Calculated properties

DFT (PBE) predicts that lithium bromide (P63/mmc) (-2% biaxial strain in the (10-10) plane) has a V/N of 20.3 Å³ per atom. Measurements on unstrained LiBr (Fm-3m) find a volume of 20.81 Å³/atom (diffraction).

PET-MAD-S 1.6 (machine-learned potential) gives NaLi2CuTiSe4 (P-42m) (-2% biaxial strain in the (001) plane) an E(ε) − E(0) of 3.337 meV atom⁻¹ and a ⟨σ∥⟩ (tension positive) of -1.105 GPa.

PET-OMat-S (machine-learned potential) gives TiNbSi4 (Amm2) (+1.5% uniaxial strain along [001]) an E(ε) − E(0) of 1.713 meV atom⁻¹ and a uniaxial stress (+ tensile, − compressive) of 2.445 GPa.

PBE+D3(BJ) gives Ba4Zn2AsPBi2 (Cm) (+3% biaxial strain in the (001) plane) (remark: doubtful: the gap is so narrow that the bands may be inverted) a reciprocal of the direction-averaged inverse hole effective mass of 0.187 m₀.

HSE06@PBE predicts that a two-dimensional structure of WMoO6 (remark: doubtful) has a CBM depth below vacuum of 6.79 eV.

TPSS gives HfTi (R-3m) a mean density of states in a window of roughly ±0.2 eV centred on EF of 1.590 states/eV per atom and an average band velocity magnitude at EF of 3.787 10⁵ m/s.

WC predicts that BaSrTi2O6 (Fm-3m) (+3% biaxial strain in the (001) plane, other dimensions held) has a calculated Eg of 1.60 eV. As measured, Ba0.5Sr0.5TiO3 (alloy, Pm-3m) has an optical gap of 3.2 eV (film, spin-coated at 8000 rpm on Si, annealed at 850 C, Tauc plot from reflectance).

HSE06@PBE predicts that orthorhombic dicalcium germanide (-1.5% biaxial strain in the (001) plane) has a calculated Eg^dir of 0.787 eV.

DFT (PBE) gives Ru2IrNi (P3m1) a formation energy from the elements of 0.02 eV atom⁻¹.

PBE+D3 gives Sn3SiC4 (P-43m) (+1.6% biaxial strain in the (001) plane, other dimensions held) a conduction-band effective mass of 0.52 m₀.

DFT (PBE) predicts that K2La2V3O10 (I4/mmm) has a magnetic moment per atom of 0.14 μB per atom.

DFT (PBEsol) predicts that 18R-zinc sulfide (+0.5% uniaxial strain along [0001]) has a conduction-band effective mass of 0.17 m₀. In the lab, unstrained ZnS (F-43m) shows an electron mass of 0.2 m_e (infrared cyclotron resonance in pulsed fields).